First-principles data

Cl3 Mn1 Tl1 [Pnma], (0 1 0) slab, thickness t = 3.8 Å | r2SCAN | ionization potential: 6.46 eV
Zr6CN2 [P-31m], (10-10) surface, 4.9 Å film | r2SCAN+SOC (remark: doubtful: it includes the strain energy of another functional's geometry) | surface energy: 1.99 J/m^2
1T-HfTe2 [P-3m1], sheet, 3 layers | rev-vdW-DF2 | vacuum work function: 4.93 eV
ordered CoGa$_{0.2}$Al$_{0.8}$ [P4/mmm], (1 1 0) slab, thickness t = 8.0 Å | HSE06 | calculated electronic band gap: 0.00 eV
Al1 F6 K2 [P$\bar{3}$m1] | r2SCAN (remark: doubtful: a missing or small moment may come from starting with too little spin, or none) | N(E) within ~0.2 eV of E$_F$: 1.424 states/eV per atom
ordered Sn$_{0.75}$Si$_{0.25}$O$_2$ [Immm], neutral O self-interstitial, 36-site supercell | DD-RSH-CAM | calculated largest spacing between adjacent energy levels near the Fermi level: 5.072 eV | calculated E$_{LUMO}$ − E$_{HOMO}$: 5.072 eV
GeSi5 [P2/c], (001) surface, 12.3 Å film, hydrogen-capped | PBEsol | calculated smallest direct gap: 1.043 eV
Pt3 Ti5 [P6$_3$/mcm], neutral Ti-site vacancy (8-fold site), 32-atom host supercell, Ti-rich regime | HSE06 (remark: doubtful: it includes the strain energy of another functional's geometry) | E$_{form}$: 1.62 eV
TiCuAl [P-6m2], (11-20) surface, 6.3 Å film | r2SCAN | surface energy: 2.01 J/m^2
Cu1 P1 Pt5 [P4/mmm], neutral N in an interstitial position, 28-site supercell | r2SCAN | maximum host-atom displacement Δr$_{max}$: 0.686 Å
TiPtAu [I4mm] | PBEsol | incompressibility: 202 GPa
Br4 O1 Tl1 W1 [C2/m] | rev-vdW-DF2 (remark: doubtful: it relaxed to a cell whose proportions differ from the given one's by over 8%) | V/N: 26.2 Å^3/atom
Br2 Ti1 [C2/m], two-dimensional crystal, 1 monolayer | r2SCAN+rVV10+SOC | ionization potential: 4.60 eV
Ag1 Mo6 [Fmmm], (0 1 0) slab, thickness t = 4.4 Å | BEEF-vdW | vacuum work function: 4.54 eV
MnAl2O4 spinel [Fd-3m] | SCAN (remark: not the ground state) | V/N: 9.8 Å^3/atom
Co1 Mn1 Te2 [P$\bar{4}$m2], two-dimensional crystal, 1 monolayer | rVV10 | formation energy: 0.09 eV/atom
Ag2 Li3 Lu1 [C2/m] | AM05 (remark: doubtful: it includes the strain energy of another functional's geometry) | energy relative to the composition-weighted average of LuAg$_5$ and LuLi$_5$ in their C2/m forms: -75.90 meV atom⁻¹
Cd4Hg2Se3Te3 [P3m1], neutral Te interstitial, 36-atom cell, from the pure elements | WC (remark: doubtful: it includes the strain energy of another functional's geometry) | E$_{form}$: 1.54 eV
Ir1 Nb1 [P4/mmm], Ge-on-Ir substitution, 1 out of 16 | OFR2 | N(E) within ~0.4 eV of E$_F$: 0.772 states/eV per atom
Mg2Zr4In9Pb [P1], far pair | HSE06 | N(E) within ~0.4 eV of E$_F$: 0.405 states/eV per atom
F6 Mo1 Zn1 [R$\bar{3}$], (11$\bar{2}$0) slab, thickness t = 10.4 Å | HSE12s (remark: doubtful: it includes the strain energy of another functional's geometry) | surface energy: 0.60 J/m^2
Cr1 Ir1 Si1 V1 [F$\bar{4}$3m], (1 1 0) slab, thickness t = 6.2 Å | v2-sregTM (remark: doubtful) | N(E) within ~0.2 eV of E$_F$: 0.593 states/eV per atom | spin polarization around the Fermi energy: -10.22 % | largest atomic spin magnetic moment: 2.711 μB
Br1 H1 S1 Zr1, neutral Zr-site vacancy in a sheet, 48-site supercell | LDA | total spin moment per cell: 0.000 μB | largest atomic spin magnetic moment: 0.000 μB
CaAl2O4 [P21/m] | r2SCAN | cell parameter a: 5.559 Å | unit-cell parameter b: 3.762 Å | cell length c: 7.052 Å | conventional unit cell angle β: 101.4 degrees; vs expt.: a = 5.556, b = 3.763, c = 7.056 Å (on the paper's own axes)